Q: What does DFT-HSE06 give for Ge<sub>2</sub>SiN<sub>4</sub> (space group Imma) (+5.4% shear strain between [001] and [100])?
A: The computed energy gap is 3.36 eV.

Q: What does vdW-DF-cx give for Zr<sub>2</sub>HfSe<sub>6</sub> (space group I4/mmm) (at 6 GPa)?
A: The average DOS within approximately ±0.2 eV of the Fermi level is 0.487 states/eV per atom.

Q: What does SevenNet-0 (machine-learned potential) give for LaYCr<sub>2</sub>O<sub>6</sub> (space group P4/mmm) (remark: not the ground state)?
A: The mean atomic volume is 11.8 Å³ per atom.

Q: What does DFT-r2SCAN give for ordered In<sub>0.4</sub>Ga<sub>0.4</sub>Al<sub>0.2</sub>Sb (space group R3m) (remark: without LO-TO splitting)?
A: The top zone-centre optical mode is 317 cm-1.

Task: estimate the DFT-PBE result for half-Heusler TiNiSi.
Answer: unit-cell edge length a 5.575 angstrom, calculated density 5.162 g/cm³, mean nearest-neighbour distance 2.414 angstrom, minimum first-shell distance around Ni 2.414 angstrom and maximum first-shell bond length around nickel 2.414 angstrom

Task: estimate the DFT-PBEsol result for Pb<sub>2</sub>TiSnO<sub>6</sub> (space group I4mm).
Answer: unit-cell edge length a 5.652 angstrom, c lattice constant 8.083 angstrom, calculated density 8.706 g/cm³, mean nearest-neighbour distance 2.073 angstrom, minimum first-shell distance around O 1.873 angstrom and maximum first-shell bond length around oxygen 2.058 angstrom

Measurements on As (R-3m) find a Debye temperature of 282 K (calorimetric, limit T to 0 K).
Task: estimate the PET-OMat-S (machine-learned potential) result for As (space group Pm-3m).
Answer: polycrystalline longitudinal sound velocity 4.445 km s⁻¹, isotropic aggregate V<sub>S</sub> 2.286 km s⁻¹ and elastic Debye temperature θ<sub>D</sub> 279.1 K

As measured, Nb (Im-3m) has a volume of 17.98 Å³/atom (diffraction).
Q: What does DFT-PBEsol give for Nb (space group Im-3m)?
A: The mean atomic volume is 17.4 Å³ per atom.

Task: estimate the revPBE result for an isolated sheet of MoSe<sub>2</sub> (+0.5% biaxial strain in its plane).
Answer: electron affinity χ 4.06 eV

Q: What does LAK give for V2WN3 (space group P-62c)?
A: The E<sub>f</sub> is -0.96 eV atom⁻¹.

Task: estimate the r2SCAN+rVV10 result for InBN<sub>2</sub> (space group P-62m).
Answer: computed E<sub>g</sub> (direct) 1.518 eV

As measured, unstrained BN (h-BN, P63/mmc) has a band gap of 6.1 eV.
Q: What does PBE0@PBE give for hexagonal BN (-2.4% biaxial strain in the (0001) plane)?
A: The computed energy gap is 5.74 eV.

Task: estimate the DFT-PBEsol result for ZrCl<sub>3</sub> (space group P6<sub>3</sub>/mcm) (-2% biaxial strain in the (11-20) plane).
Answer: computed energy gap 0.00 eV

Task: estimate the DFT-PBEsol result for PbMgSeTe (space group R3m).
Answer: m<sub>e</sub>* 0.22 m₀

Q: What does rigid-ion Morse (force field) give for Ge3SiO8 (space group P2) (-0.5% biaxial strain in the (001) plane)?
A: The mean atomic volume is 9.1 Å³ per atom.

Q: What does DFT (LDA) give for FePtPdNi (space group Pmmm) (+2% uniaxial strain along [010])?
A: The average DOS within approximately ±0.2 eV of the Fermi level is 0.936 states/eV per atom, the ⟨v<sub>F</sub>⟩ is 2.951 10⁵ m/s, the spin polarization around the Fermi energy is -54.55 % and the highest spin moment of any atom is 3.130 μB.